{"compound": "wurtzite AlAs", "space_group": "P63mc", "method": "HSE06+D3", "theoretical band gap [eV]": 2.38, "expt.": "AlAs (sphalerite, F-43m): band gap = 2.23 eV (298 K)"}
{"compound": "W5Zn2C4", "space_group": "R3m", "method": "r²SCAN", "formation energy [eV per atom]": -0.06}
{"compound": "(111) surface of diamond strained by +3% and fully terminated with equal numbers of chlorine, fluorine and hydrogen atoms", "method": "Our DFT code (LDA)", "grafting energy [eV per site]": 0.705, "ionisation potential [eV]": 6.31, "electron affinity [eV]": 2.39}
{"compound": "crystal of silicon grown at 700 °C with gallium impurities at a density of 10^19 cm⁻³", "method": "Our DFT code (r2SCAN)", "remark": "an upper limit", "log10 of the compensating charge per cm³": 12}
{"compound": "crystal of SnSe with potassium doping of 10^20.1 per cm³, thermally annealed at 275 °C following 400 °C growth at anion share 1 under hydrogen at 10^−2.5 bar", "method": "VASP (PBEsol with hybrid band edges)", "log10 of the holes per cm³": 20.10, "log10 of the compensating charge per cm³": 17.02, "log10 of the solubility per cm³": 18.94, "supersaturation [eV]": 0.346}
{"compound": "Heusler Rh2MnGe", "method": "r²SCAN", "net magnetic moment [μB per atom]": 1.25, "expt.": "saturation moment per atom = 1.07 μB (L2_1)"}
{"compound": "RbAlP2O6F2", "space_group": "P-3m1", "method": "DD-r2SCANH with spin-orbit coupling", "theoretical band gap [eV]": 9.68}
{"compound": "Cs2Mg2(SO4)3", "space_group": "P63", "method": "HSE06", "theoretical band gap [eV]": 7.18}
{"compound": "omeiite (OsAs2)", "space_group": "Pnnm", "system": "(010) surface", "method": "r2SCAN+rVV10", "surface energy [J/m²]": 1.93}
{"compound": "LiBa2YSi2", "space_group": "P-4m2", "method": "r2SCAN+rVV10", "formation energy [eV per atom]": -0.55}
{"compound": "Cs2BeO2", "space_group": "P21/c", "system": "(11-1) surface", "method": "r2SCAN+rVV10", "surface energy [J/m²]": 0.31}
{"compound": "BiRhO3", "space_group": "R-3", "method": "r²SCAN", "formation energy [eV per atom]": -1.02}
{"compound": "ordered Ba0.5Sr0.5Pt2", "space_group": "F-43m", "method": "PBE", "formation energy [eV per atom]": -0.80}
{"compound": "chalcopyrite MgSiP2", "space_group": "I-42d", "method": "PBE0", "band gap by PBE0 [eV]": 2.67, "expt.": "band gap = 2.2 eV"}
{"compound": "CsSnCl3", "space_group": "Pnma", "method": "r2SCAN+rVV10", "net magnetic moment [μB per atom]": 0.00}
{"compound": "tetragonal ZrH2(101) slab", "method": "r2SCAN+rVV10", "surface energy [J/m²]": 1.59}